Simulation summary

tetragonal Mo2N (I4_1/amd), [110], [001] shear strain component = +3.6% by DFT-r2SCAN -> D(E) averaged from about 0.2 eV below to about 0.2 eV above EF 0.659 states/eV per atom, strain energy Es 2.725 meV per atom, tangential stress 2.245 GPa
orthorhombic CdMg3Se4 (Pmm2) by DFT-HSE06 -> enthalpy of formation -1.25 eV/atom
orthorhombic Mo2IrAg2Pt3 (Pmm2), keeping the Mo2IrCo2Pt3 lattice by DFT-HSE06 -> theoretical energy band gap 0.00 eV
cubic Mn4Rh4Ir3RuSi4 (P-43m) by MACE-MPA-0 (machine-learned potential) (remark: without LO-TO splitting) -> ω_max(Γ) 340 cm-1
tetragonal Rh2AgCu3 (P4/mmm) by DFT-PBEsol -> atomic volume 13.0 Å3/atom
cubic Mg2Ge by MN12-SX -> theoretical minimum direct band gap 1.163 eV, median optical transition energy E_med 2.701 eV [expt.: smallest direct gap 1.64 eV (antifluorite, E0 transition at k = 0, tentative assignment, electroreflectance)]
tetragonal Ba2CuNi3P8 (P-4m2), uniaxial [110] strain of -1.2% by DFT-r2SCAN -> ⟨ε⊥⟩ 0.394 %
Sr3Zn6Al3PbGe2 (Fmm2) by DFT-r2SCAN -> atomic volume 21.4 Å3/atom
In2Si2O7 (C2/m), +1.6% uniaxial strain along [001], other dimensions held by DFT-PBEsol (remark: doubtful) -> reciprocal of the direction-averaged inverse hole effective mass 2.017 mₑ
δ′-Ti2N (I4_1/amd), uniaxial [001] strain of +1.2% by DFT-r2SCAN -> a-axis length 4.126 angstrom, unit-cell parameter c 8.970 angstrom, mass per unit volume 4.772 g/cm³, average nearest-neighbor distance 2.065 angstrom, smallest first-neighbour distance of nitrogen 2.065 angstrom, longest N–X distance (X = first-shell neighbor) 2.071 angstrom [expt.: unstrained Ti2N (I41/amd): a = 4.149, c = 8.786 Å (powder neutron diffraction); unstrained Ti2N (P42/mnm): density 4.91 g/cm³ (X-ray density)]
orthorhombic Ca3ZrTiRuO9 (Amm2) by DFT-r2SCAN -> atomic volume 12.3 Å3/atom
In4Al2P5As (P3m1) by DFT-HSE06 -> theoretical energy band gap 1.57 eV